Simulation summary

Formula & Symmetry & Case & lab value & Theory & Result \\
\hline
Pb2HgF6 & P-62c & - & - & r2SCAN+rVV10 & net magnetization 0.0 Bohr magnetons per atom \\
MnSbS2Br & C2/m & - & - & DFT-PBE & maximum local moment m$_{max}$ 4.26 Bohr magnetons; spontaneous magnetization 0.00 T; energy advantage of parallel spin alignment over the best alternative arrangement -51 meV per magnetic atom \\
bronze-phase TiO$_{2}$ & - & - & density = 3.73 g/cm³ (TiO2(B), monoclinic) & r2SCAN+U & density 3.70 g/cm3; E$_{compound}$ − E$_{competing}$ phases 7 meV atom⁻¹ \\
K$_{2}$BaGeS$_{4}$ & Cc & - & - & DFT-PBE & calculated VBM–CBM gap 2.6 eV \\
chromium tin oxide CrSnO$_{4}$ & C2/m & - & - & r2SCAN+U & net magnetization 0.3 Bohr magnetons per atom \\
YMnAl intermetallic & P$\bar{6}$2m & - & - & DFT-r2SCAN & maximum local moment m$_{max}$ 4.10 Bohr magnetons; spontaneous magnetization 0.28 T; absolute DOS spin polarization at E$_{F}$ 31 %; energy advantage of parallel spin alignment over the best alternative arrangement -159.3 meV per magnetic atom \\
strontium rhenium oxide SrReO$_{3}$ & R$\bar{3}$c & transition: Néel & - & PBE linear response & Curie-Weiss temperature from linear response -703 K; magnon band width W$_{mag}$ (linear-response method) 356 meV; spin-wave velocity (linear response) 120.2 km/s \\
SrSeO$_{3}$ & Pnma & - & SrSeO3 (P21/m): volume = 15.29 Å³/atom (295 K, diffraction) & DFT-r2SCAN & volume per atom 15 Å³/atom \\
cesium lutetium oxide CsLuO$_{2}$ & I$\bar{4}$2d & - & CsLuO2 (phase not stated): density = 7.8 g/cm³ & DFT-r2SCAN & density 6.21 g/cm3; E$_{compound}$ − E$_{competing}$ phases 30 meV atom⁻¹; atomization energy per atom 5.48 eV atom⁻¹ \\
orthorhombic KSrTiOsO6 & Fddd & - & - & DFT-HSE06 & formation enthalpy -2.3 eV atom⁻¹ \\
CaCuAs & P63/mmc & - & - & DFT-HSE06 & net magnetization 0.0 Bohr magnetons per atom \\
Ni7In2Si8O26 & P1 & compare: mixture & - & DFT (LDA) & calculated E$_{g}$ (LDA) 0.57 eV \\
SbICl$_{2}$ & Pnma & - & - & r2SCAN+D4 & formation enthalpy -0.8 eV atom⁻¹ \\
Sb2O5 & Fdd2 & - & Sb2O5 (C2/c): formation enthalpy = -971.9 kJ/mol (298 K) & DFT-r2SCAN & formation enthalpy -1.3 eV atom⁻¹ \\
copper titanium tin sulfide CuTiSnS$_{4}$ & Imma & - & - & DFT-r2SCAN & density 4.35 g/cm3; E$_{compound}$ − E$_{competing}$ phases 21 meV atom⁻¹; atomization energy per atom 4.27 eV atom⁻¹; DOS at the Fermi level 0.28 per eV per atom \\
zirconium cobalt silicide ZrCoSi$_{3}$ & Cmmm & - & - & DFT-PBE & modulus of elasticity in shear 92 GPa; Young's modulus 231 GPa \\
UAsP & P4/nmm & - & - & DFT-r2SCAN & density 9.22 g/cm3; atomization energy per atom 4.87 eV atom⁻¹; DOS at the Fermi level 0.381 per eV per atom \\
sodium iridium germanide NaIrGe$_{4}$ & I4/mcm & no spin & - & DFT-r2SCAN & bulk modulus 45 GPa \\
NiO & Fm-3m & - & - & DFT-HSE06 & net magnetization 0.0 Bohr magnetons per atom \\
thallium gold hafnium selenide Tl$_{2}$Au$_{2}$HfSe$_{4}$ & C222 & no spin & - & r2SCAN+rVV10 & density 8.84 g/cm3; atomization energy per atom 3.92 eV atom⁻¹ \\
Zn2TaN3 & Cmc21 & - & Zn2TaN3 (alloy, P63mc): band gap = 2.4 eV (film, UV-Vis absorption) & DFT-HSE06 & calculated VBM–CBM gap 3.5 eV \\
rock-salt BaPo & - & - & - & r2SCAN+rVV10 & volume per atom 46 Å³/atom \\
potassium palladium bromide K$_{2}$PdBr$_{5}$ & P4/mmm & - & - & HSEsol & formation enthalpy -1.2 eV atom⁻¹ \\
CsBa$_{7}$Ge$_{3}$Bi & Pm & - & - & r2SCAN+rVV10 & modulus of elasticity in shear 12 GPa; Young's modulus 30 GPa \\
potassium thallium copper chloride K$_{2}$Tl$_{4}$Cu$_{3}$Cl$_{10}$ & Pmm2 & - & - & DFT-HSE06 & calculated VBM–CBM gap 0.0 eV \\
La2TeI2 & P-3m1 & - & - & r2SCAN+rVV10 & volume per atom 39 Å³/atom \\
ruthenium phosphide RuP$_{4}$ & C2/c & - & - & r2SCAN+rVV10 & net magnetization 0.0 Bohr magnetons per atom \\
manganese nickel gallium germanide Mn$_{2}$Ni$_{2}$GaGe & P$\bar{6}$m2 & - & - & DFT-r2SCAN & formation enthalpy -0.3 eV atom⁻¹ \\
mercury tantalum oxide HgTa$_{2}$O$_{6}$ & P$\bar{3}$1m & - & - & DFT-HSE06 & calculated direct band gap 3.86 eV; density 9.20 g/cm3; E$_{compound}$ − E$_{competing}$ phases 41 meV atom⁻¹ \\
vacancy-ordered double perovskite Cs$_{2}$PtBr$_{6}$ & Fm$\bar{3}$m & - & - & HSE06, on r2SCAN+rVV10's cells & pressure coefficient of the HSE06 band gap -151.2 meV per GPa \\
CuZnBeBS$_{4}$ & I$\bar{4}$ & no spin & - & DFT-PBE & bulk modulus 94 GPa \\
Sc$_{2}$PtSn intermetallic & P2$_{1}$/m & - & - & DFT-r2SCAN & volume per atom 21 Å³/atom \\